DFT results

1. Ca2LaPt2PdGa3 [Amm2]: HSE12 computed band gap E_g 0.00 eV
2. Cu3SbSe4 [I-42m]: r2SCAN formation energy -0.24 eV/atom; vs experimental value: formation enthalpy = -178.6 kJ/mol, or -0.2314 eV/atom (298 K, EMF)
3. C4H6I2N2Zn [Cmcm], at 2 GPa: SevenNet-0+D3(BJ) (machine-learned potential) (remark: without LO-TO splitting) highest optical phonon frequency at Γ 3222 cm⁻¹
4. TiTaCo [Fmmm], +4.5% (010) biaxial strain, out-of-plane dimension fixed: r2SCAN mean nearest-neighbour distance 2.613 Å, d_min(Co–first shell) 2.586 Å, maximum first-shell Co–neighbour separation r_max 2.668 Å
5. Hf5C4N [R-3m]: OFR2 DOS near E_F (about ±0.2 eV) 0.147 states/eV per atom
6. BeSnPBi [Cc]: LDA (remark: doubtful: it includes the strain energy of another functional's geometry) formation energy 0.01 eV/atom
7. HgZnO2 [I4_1/amd]: SevenNet-l3i5 (machine-learned potential) formation energy -0.67 eV/atom
8. Ta3Ti3Ir2 [R32]: MACE-MPA-0 (machine-learned potential) lowest ω_opt(Γ) (< 0 if imaginary) 72.75 cm⁻¹
9. WTi2Mo2C5 [R3m]: MS0 (remark: doubtful: it includes the strain energy of another functional's geometry) formation energy -0.19 eV/atom
10. TiCu2Al [P4/mmm]: PET-OMat-S (machine-learned potential) formation energy -0.21 eV/atom
11. C8H9ClN2O3 [P-1]: HSE06+D3 (remark: doubtful) hole eff. mass (directional harmonic avg.) 4.236 mₑ
12. Co2Al3 [P-3m1]: GAM volume per atom 13.5 Å³ per atom
13. NaMg2InSe4 [Ama2]: PET-MAD-S 1.6+D3(BJ) (machine-learned potential) formation energy -1.20 eV/atom
14. Mg2Hg3S2Te3 [R3m]: r2SCAN formation energy -0.56 eV/atom
15. Se2S [P2_1]: DD-PBE0 computed smallest direct gap 2.648 eV
16. C20H28O4 [P-1]: HSE06+D3 volumetric mass density 1.281 g/cm^3, mean nearest-neighbour distance 1.157 Å, lattice parameter a 5.740 Å, b 6.329 Å, unit-cell edge length c 12.55 Å, mean O-site bond distance (CN = 2) 1.387 Å
17. CsKZn2P2 [P-3m1]: PBEsol volumetric mass density 3.949 g/cm^3, mean nearest-neighbour distance 2.750 Å, lattice parameter a 4.057 Å, unit-cell edge length c 10.76 Å, mean P-site bond distance (CN = 3) 2.342 Å
18. Pb3Be3S2Se4 [Cm], +0.75% uniaxial strain parallel to [010]: TASK hole eff. mass (directional harmonic avg.) 0.725 mₑ
19. Cd4Hg2SeTe5 [Cm]: Stillinger-Weber (force field) (remark: without LO-TO splitting) highest optical phonon frequency at Γ 228 cm⁻¹
20. CBr2Se4 [Pna21], at 1 GPa: MACE-MPA-0+D3(BJ) (machine-learned potential) (remark: doubtful: it relaxed to a cell whose proportions differ from the given one's by over 8%; without LO-TO splitting) highest optical phonon frequency at Γ 749 cm⁻¹
21. VMoNi8 [P4/m], +1.6% uniaxial strain along [100], other dimensions held: PBEsol DOS near E_F (about ±0.2 eV) 1.196 states/eV per atom, E_strain 2.973 meV/atom, tension-positive uniaxial stress 5.340 GPa
22. Ni3Sn [P6_3/mmc], +1% uniaxial strain parallel to [0001]: r2SCAN volume per atom 12.6 Å³ per atom; vs experimental value: unstrained Ni3Sn (P63/mmc): volume = 12.89 Å³/atom (diffraction)
23. La4Ni3PtO10 [P-1], under biaxial strain of -3% in the (001) plane: HSE06 computed band gap E_g 2.81 eV
24. C10H10Br2N2 [P-1], at a pressure of 2 GPa: rVV10 hole eff. mass (directional harmonic avg.) 2.450 mₑ
25. KNa2PO4 [I-42m]: PBEsol volume per atom 13.9 Å³ per atom
26. CO2 [P42/mnm], at 1.5 GPa: HSE06+D3 lowest ω_opt(Γ) (< 0 if imaginary) 107.0 cm⁻¹
27. SnAu2SbBi2 [Cm]: PBEsol volume per atom 26.9 Å³ per atom
28. Fe2CoSn [F-43m]: r2SCAN volume per atom 13.4 Å³ per atom
29. Mn3PtPdNi7 [Fmmm]: PET-OMat-S (machine-learned potential) formation energy -0.17 eV/atom
30. C6N6O3 [P2_1], under biaxial strain of +0.75% in the (001) plane: r2SCAN+rVV10 volume per atom 12.6 Å³ per atom
31. Sr2PtCd [R3m]: PET-MAD-S 1.6 (machine-learned potential) bulk modulus K 35 GPa
32. Ca4Zn2N2BiSb [I4/mmm]: PET-OMAD-S (machine-learned potential) volume per atom 19.6 Å³ per atom